With DFT (PBE), we obtain for substitutional nitrogen on the oxygen site (N_{O}) (site 2 of 4) in monoclinic Y2TaNbO8 (#5) (12.5% N doping) a lattice constant a of 7.061 Å, a lattice constant b of 11.09 Å, a lattice constant c of 5.080 Å, a mean distance from the doped site to its nearest neighbour of 1.986 Å and a change in volume per atom of 1.259 %.
Calculations on Sn2PtS3Se3 (Cm) with r²SCAN+rVV10 yield a lattice constant a of 19.12 Å, a lattice constant b of 3.703 Å and a lattice constant c of 5.902 Å.
Calculations on substitutional boron on the carbon site (B_{C}) in tetragonal Si2CGe (#115) (1 in every 8 substituted) with DFT (PBEsol) yield a lattice constant a of 3.414 Å, a lattice constant c of 5.161 Å, a mean distance from the doped site to its 4 nearest neighbours of 2.039 Å and a change in volume per atom of 0.984 %.
As measured, CaMnO3 (Pnma) has a = 5.279, b = 7.444 Å (orthorhombic perovskite, ceramic, 300 K, Pnma setting, powder X-ray diffraction, on the paper's own axes). With DFT (PBEsol), we obtain for perovskite CaMnO3 (#62) (remark: not the ground state) a lattice constant a of 5.279 Å, a lattice constant b of 7.402 Å, a lattice constant c of 5.217 Å, a density of 4.660 g/cm³, a mean distance to the nearest neighbour of 1.975 Å and a shortest distance between two atoms of 1.892 Å.
Experiment gives Au (Fm-3m) a = 4.078 Å (fcc, 298 K) and a density of 19.3 g/cm³ (native gold). Calculations on Au (Fm-3m) with DFT (PBE) yield a lattice constant a of 4.158 Å, a density of 18.20 g/cm³, a mean distance to the nearest neighbour of 2.940 Å and a mean distance from Au to its 12 nearest neighbours of 2.940 Å.
With r2SCAN meta-GGA, we obtain for substitutional oxygen on the fluorine site (O_{F}) in trigonal MgF2 (#152) (5.56% O doping) a lattice constant a of 5.871 Å, a lattice constant c of 6.516 Å, a mean distance from the doped site to its 2 nearest neighbours of 1.954 Å and a change in volume per atom of 1.140 %.
Calculations on Zn5C2Te (P31m) (under -2% of biaxial strain in the (0001) plane (on the ordered crystal's own axes)) with DFT (PBE) yield a lattice constant a of 6.257 Å and a lattice constant c of 3.893 Å.
In experiments on CdS (P63mc), a = 4.135 Å (300 K) and the density is 4.82 g/cm³ (greenockite, hexagonal). Calculations on wurtzite CdS (P63mc) with DFT (PBEsol) yield a lattice constant a of 4.130 Å, a lattice constant c of 6.721 Å, a density of 4.834 g/cm³, a mean distance to the nearest neighbour of 2.525 Å and a mean distance from S to its 4 nearest neighbours of 2.526 Å.